Calculations on Tl2MnF4 [I4/mmm] (constrained to the Cs2MnF4 lattice) with HSE06 yield a net magnetic moment μ of 0.71 Bohr magnetons per atom.
With PBEsol, we obtain for Hf2NbFe4Ge4 [Immm] a calculated density of 10.17 g cm⁻³, a mean nearest-neighbour distance of 2.451 Å, a lattice parameter a of 3.834 Å, a cell length b of 6.475 Å, a unit-cell edge length c of 12.68 Å and a mean distance between the niobium site and the 6 closest atoms of 2.702 Å.
With SevenNet-l3i5 (machine-learned potential), we obtain for Ga3BN2P2 [P3m1] an incompressibility of 92 GPa.
Calculations on Cd4SSe2Te [Amm2] (at 8 GPa) with GW (G0W0 from r2SCAN) yield a calculated smallest direct gap of 1.307 eV.
With BEEF-vdW, we obtain for RhPdNi2Ga2 [P4mm] a ΔE_f of -0.38 eV atom⁻¹.
With WC, we obtain for PtAg6 [I4/mmm] a density of states within about 0.2 eV of the Fermi energy of 0.314 states/eV per atom.
Calculations on L12 PdCu3 ([001] axis strained uniaxially by -1%) with PBEsol yield a mean atomic volume of 12.2 Å^3/atom. Experiment gives unstrained PdCu3 (Pm-3m) a volume of 12.56 Å³/atom (diffraction).
Calculations on Zr2Pb [I4/mcm] with HSE06 yield a density of states within about 0.2 eV of the Fermi energy of 0.294 states/eV per atom.
Calculations on WN [P6_3mc] (under biaxial strain of -0.8% in the (0001) plane) with PET-OMAD-S (machine-learned potential) yield a total energy per atom referenced to zero strain of 2.293 meV/atom and a mean in-plane stress (negative in compression) of -4.639 GPa.
With N12-SX, we obtain for PtTa2Te6 [P-1] a density of states within about 0.2 eV of the Fermi energy of 0.314 states/eV per atom.
Calculations on Pb2FeBiO6 [Fm-3m] (constrained to the Ba2FeBiO6 lattice) with LAK yield a net magnetic moment μ of 0.31 Bohr magnetons per atom.
With PBEsol, we obtain for CoAg2CuIn2 [P3m1] a mean atomic volume of 16.0 Å^3/atom.
Calculations on Pu4BiN3 [Pm-3m] with v2-sregTM yield a density of states within about 0.2 eV of the Fermi energy of 1.522 states/eV per atom, a spin polarization near the Fermi level of 91.84 % and a largest local magnetic moment (spin contribution) of 4.950 μ_B.
Calculations on BaB2HfO6 [R-3] with WC yield an orientationally averaged effective hole mass (harmonic average) of 3.810 m_e.
Calculations on BaTa7O9 [P4/mmm] with HSEsol yield a density of states within about 0.4 eV of the Fermi energy of 0.139 states/eV per atom, a G_H of 159.8 GPa, a VRH-averaged elastic modulus E of 395.8 GPa, a single-crystal elastic constant C11 of 584.7 GPa, a single-crystal elastic constant C12 of 111.5 GPa and a single-crystal elastic constant C13 of 117.0 GPa.
Calculations on L12 TiPd3 with optB88-vdW (remark: doubtful: the average over energy may be far from the value at the Fermi level itself, and can even change the other way) yield a density of states within about 0.2 eV of the Fermi energy of 0.618 states/eV per atom and a mean magnitude of the group velocity on the Fermi surface of 2.062 10⁵ m/s.
Calculations on Se [C2/c] (under biaxial strain of +1% in the (001) plane) with rev-vdW-DF2 yield an electron band mass of 0.67 m_e.
Calculations on NbW [I41/amd] with PET-OMAD-S (machine-learned potential) yield a mean atomic volume of 16.5 Å^3/atom.
Calculations on perovskite-type ScRh3B with MACE-MPA-0 (machine-learned potential) yield a mean atomic volume of 14.0 Å^3/atom. When ScRh3B (Pm-3m) is measured, the volume is 13.56 Å³/atom (diffraction).
With HSE06, we obtain for NaSnF2Br [P2_1/m] a mean atomic volume of 21.3 Å^3/atom.
Calculations on Ti2PtNiGe2 [R3m] with LDA yield an orientationally averaged effective hole mass (harmonic average) of 1.042 m_e.
Calculations on W2GeSn3 [Cm] with PBEsol yield a density of states within about 0.2 eV of the Fermi energy of 0.310 states/eV per atom.
Calculations on SnSiO4 [P312] with PBEsol0 yield a calculated electronic band gap of 4.50 eV.
With EV93, we obtain for La3ScSb5 [P6_3/mcm] (remark: doubtful: the k-mesh, or the interpolation on it, may be too coarse) a density of states within about 0.4 eV of the Fermi energy of 0.376 states/eV per atom.
Calculations on Zr3Ni4Sb2As2 [I-42m] with PBEsol+DMFT yield a largest persistent d-electron local moment in the paramagnet of 0.022 μ_B and a maximum short-time (τ = 0) d-shell moment of 0.988 μ_B.
With BLYP, we obtain for Sn4PbSe5 [I4/m] (+2.4% strain along [100], no Poisson relaxation) a calculated electronic band gap of 0.00 eV.
With PBEsol, we obtain for SnZnGe2O6 [R3] (29% unlike-species pairs, R3 ordering) a mean atomic volume of 11.0 Å^3/atom.
With rev-vdW-DF2, we obtain for In4Al2N3Sb3 [P3m1] (pressure: 1 GPa) a density of states within about 0.4 eV of the Fermi energy of 0.363 states/eV per atom.
Calculations on PbCdSe2 [Pmmn] with LDA yield a lowest ω_opt(Γ) (< 0 if imaginary) of 20.56 cm^-1.
Calculations on Lu5CSe4 [I4/m] with mBEEF yield a mean atomic volume of 20.6 Å^3/atom.
Calculations on Ru7Ag [Fmm2] (constrained to the Co7Ag lattice) with PBEsol yield a mean nearest-neighbour distance of 2.472 Å and a mean distance between the ruthenium site and the 12 closest atoms of 2.505 Å.
Calculations on PtFeP2 [P2_1/m] with SCAN+rVV10 yield a calculated electronic band gap of 0.00 eV.